Crystal	Symmetry	Case	Theory	Remark	Result	lab value
ordered Sn$_{0.5}$Ge$_{2.5}$V$_2$	I-4	-	r²SCAN	-	density of states within about 0.2 eV of the Fermi level 0.828 states/eV per atom	-
Ba2LaTaO6	R-3	+4.5% biaxial strain in the (0001) plane	GGA-PBE	-	strain normal to the (0001) plane -3.316 %	-
ScNbO$_4$	P-4m2	-	GGA-PBEsol	doubtful	mean electron effective mass 0.60 m_e	-
VSnS4	Cmmm	at 3 GPa	MACE-MPA-0 (machine-learned potential)	-	volume 20.0 Å³/atom	-
MgInAlO4	R3m	-	GGA-PBE	-	elastic constant C13 107.3 GPa; elastic constant C33 255.3 GPa; elastic constant C44 70.66 GPa; Poisson's ratio (Hill average) 0.314; longitudinal speed of sound in a polycrystal 7.206 km/s; transverse speed of sound in a polycrystal 3.751 km/s	-
10H-ZnS	P63mc	+2.4% uniaxial strain along [0001]	GGA-PBE	-	calculated band gap 1.90 eV	unstrained ZnS (zincblende, F-43m): band gap = 3.66 eV (300 K, direct)
NiCu$_3$As$_2$	P-4m2	-	MACE-MPA-0 (machine-learned potential)	-	shear modulus (Hill average) 18.71 GPa; Young's modulus (Hill average) 53.08 GPa; elastic constant C11 148.3 GPa; elastic constant C12 79.01 GPa; elastic constant C13 88.00 GPa; elastic constant C33 179.2 GPa	-
ordered Sn$_{0.25}$Si$_{0.75}$O$_2$	R3m	-	vdW-DF-C09	-	hole mass (harmonic mean over directions) 2.029 m_e	-
cubic LaAlO$_3$	-	-1.2% (111) biaxial strain	MACE-MPA-0 (machine-learned potential)	-	energy relative to the unstrained cell 4.514 meV/atom; mean in-plane stress, positive in tension -5.532 GPa	-
CoFe	Cmmm	-	GGA-PBEsol	-	volume 10.9 Å³/atom	CoFe (Pm-3m): volume = 11.66 Å³/atom (diffraction)
CdCl2-type NiCl$_2$	-	pressure: 3 GPa	rev-vdW-DF2	-	largest spin moment on one atom 1.409 μB	NiCl2 (R-3m) at ambient pressure: ordered moment = 2.11 μB (for Ni)
InFe3O6	R3	-	SevenNet-l3i5 (machine-learned potential)	-	lowest optical phonon at the zone centre (negative if imaginary) 138.9 cm⁻¹	-
ordered Ta$_{0.5}$Nb$_{0.5}$N	Pmm2	-	PET-MAD-S 1.6 (machine-learned potential)	-	shear modulus (Hill average) 211.1 GPa; Young's modulus (Hill average) 500.4 GPa; Poisson's ratio (Hill average) 0.185; longitudinal speed of sound in a polycrystal 6.875 km/s; transverse speed of sound in a polycrystal 4.274 km/s; elastic Debye temperature 633.7 K	-
TlNbSe$_2$Te$_2$	P-6m2	-	r²SCAN	-	density of states within about 0.2 eV of the Fermi level 1.088 states/eV per atom	-
LaLuGeI2	-	sheet, +2.4% biaxial strain in its plane	GGA-PBE	-	hole mass (harmonic mean over directions) 0.445 m_e	-
BiGaSe$_2$Te	P3m1	-	rev-vdW-DF2	-	volume 27.1 Å³/atom	-